Within PBE+D3, PbBi5 (space group P-62m) (at 1.5 GPa) (remark: doubtful) is found to have an electronic DOS in a window of about ±0.2 eV centered on the Fermi energy of 0.542 states/eV per atom. Mg2SiGeO6 (space group R3, No. 146) ((0001) in-plane biaxial strain of +1.5%) was studied in LDA, where its computed electronic band gap equals 4.56 eV. A nanosheet of InGa5Te6 (biaxial in-plane strain ε = +2.4%) was studied in PBEsol+D3(BJ), where its electron effective mass m* equals 0.21 m0. WN2 (space group Fd-3m, No. 227) was studied in GW (G0W0@PBE), where its computed minimum direct energy gap equals 0.837 eV. Hf3Zr3C4 (space group P3m1, No. 156) was studied in MACE-MPA-0 (machine-learned potential), where its lowest q = 0 optical phonon frequency ν_opt (minus sign if imaginary) equals -31.89 1/cm. Within r²SCAN, NiBi2HfO6 (space group R3, No. 146) (remark: doubtful: it includes the strain energy of another functional's geometry) is found to have a formation energy per atom of -2.03 eV/atom. ZrSiC2 (space group Pm) was studied in PBE (remark: doubtful: the gap is so narrow that the bands may be inverted), where its direction-averaged hole mass mh (harmonic mean) equals 0.510 m0. Within PBEsol, AuCuSn2 (space group Imm2, No. 44) ((010) in-plane biaxial strain of +2%) is found to have an electronic DOS in a window of about ±0.4 eV centered on the Fermi energy of 0.363 states/eV per atom, a total energy per atom referenced to zero strain of 7.744 meV per atom and a ⟨σ∥⟩ (tension positive) of 2.966 GPa. A sheet of InGe2SbS5 was studied in LDA (VWN), where its computed minimum direct energy gap equals 0.861 eV. Within HSE06, In2SeS (space group P-6m2, No. 187) ([11-20] axis strained uniaxially by -1.5%) is found to have a computed electronic band gap of 1.23 eV. ZrN (space group P63/mmc, No. 194) ((0001) in-plane biaxial strain of -3%) was studied in PBEsol, where its unit-cell edge length a equals 3.070 angstrom, its length of lattice vector c equals 5.533 angstrom, its D_calc equals 7.737 g/cm³, its average nearest-neighbor distance ⟨dNN⟩ equals 2.248 angstrom, its shortest Zr–X distance (X in the first shell) equals 2.248 angstrom and its distance from Zr to its farthest first-shell neighbor equals 2.248 angstrom. Experimentally, unstrained ZrN (fcc, Fm-3m) has a density of 7.32 g/cm³. Within PBEsol+SOC, HgZrNSb (space group P3m1, No. 156) (constrained to the HgTiNSb lattice) (remark: doubtful) is found to have an electronic DOS in a window of about ±0.2 eV centered on the Fermi energy of 0.212 states/eV per atom. NaBiO3 (space group C2/m) was studied in r²SCAN, where its minimum Bi–neighbor distance d_min equals 2.111 angstrom. SiC (space group R-3m, No. 166) was studied in HSE06, where its computed minimum direct energy gap equals 2.726 eV. As measured, SiC (3C, F-43m) has a smallest direct gap of 6.0 eV (298 K). Within PBE, CuPt-ordered Ga2PAs (space group R3m) is found to have a lowest q = 0 optical phonon frequency ν_opt (minus sign if imaginary) of 69.26 1/cm. MgZnTi2O6 (space group R3, No. 146) ((0001) in-plane biaxial strain of -0.5%) was studied in PET-MAD-S 1.6 (machine-learned potential), where its total energy per atom referenced to zero strain equals 0.645 meV per atom and its ⟨σ∥⟩ (tension positive) equals -2.023 GPa. Within PBE+U, Na2PdCrF7 (space group Imma) is found to have a mean atomic volume of 14.0 Å³/atom. GaB2N2P (space group P3m1, No. 156) was studied in r²SCAN, where its mean atomic volume equals 9.8 Å³/atom. V3Mn3Sn2 (space group Pm) (at 2.5 GPa) was studied in PBEsol, where its magnetization M equals 0.45 μB per atom. Within PET-MAD-S 1.6 (machine-learned potential), In2CN (space group P4/mmm, No. 123) is found to have a c44 of 101.6 GPa, a Poisson's ratio (Voigt–Reuss–Hill average) of 0.278, a longitudinal acoustic velocity (polycrystalline average) of 5.762 km/s, a polycrystalline shear wave velocity of 3.196 km/s and an elastic Debye temperature θD of 449.4 K. Within LDA, RbBiF4 (space group R-3m) (remark: without LO-TO splitting) is found to have a highest-frequency Γ mode without LO–TO splitting of 442 1/cm. InScAsI (space group P-6m2) (on the lattice of InGaAsI) was studied in LDA (remark: doubtful: it relaxed to a cell whose proportions differ from the given one's by over 8%), where its electronic DOS in a window of about ±0.2 eV centered on the Fermi energy equals 0.501 states/eV per atom. Within LAK, In2O2Te (space group I4/mmm, No. 139) (constrained to the Bi2O2Te lattice) is found to have an electronic DOS in a window of about ±0.2 eV centered on the Fermi energy of 0.438 states/eV per atom. Heusler FeCo2In ([111] axis strained uniaxially by +2%) was studied in PBE, where its ⟨vF⟩ equals 5.376 10⁵ m/s and its maximum site-projected spin moment equals 2.870 μ_B. Within PET-OMat-S (machine-learned potential), PbSnSTe (space group R3m) (+2.4% biaxial strain in the (11-20) plane, other dimensions held) is found to have a total energy per atom referenced to zero strain of 7.045 meV per atom and a ⟨σ∥⟩ (tension positive) of 1.454 GPa. InAlN2 (space group P3m1, No. 156) (at 6 GPa) was studied in r²SCAN, where its mean atomic volume equals 12.5 Å³/atom. W2S3Te (space group Pmc21, No. 26) ([100] axis strained uniaxially by -3.6%) was studied in PBE+D3(BJ), where its mean atomic volume equals 18.8 Å³/atom. ZnTe (space group F-43m, No. 216) was studied in PBEsol+D3(BJ)+SOC, where its mean atomic volume equals 27.0 Å³/atom. As measured, it has a volume of 28.22 Å³/atom (diffraction). A nanosheet of SnS2 was studied in MS2, where its E_vac − E_VBM equals 7.06 eV. VMoP2 (space group P-6m2, No. 187) was studied in MACE-MPA-0 (machine-learned potential), where its mean atomic volume equals 13.8 Å³/atom. Within PBE, 10H-ZnS (space group P63mc) is found to have a direction-averaged hole mass mh (harmonic mean) of 0.397 m0. In the lab, ZnS (phase not stated) shows a hole mass of 0.59 m_e. Sr2FeTaO6 (space group P4/mmm, No. 123) (shear strain of +2.25% between the [100] and [001] directions) was studied in MACE-MPA-0 (machine-learned potential), where its total energy per atom referenced to zero strain equals 1.489 meV per atom and its τ equals 1.625 GPa.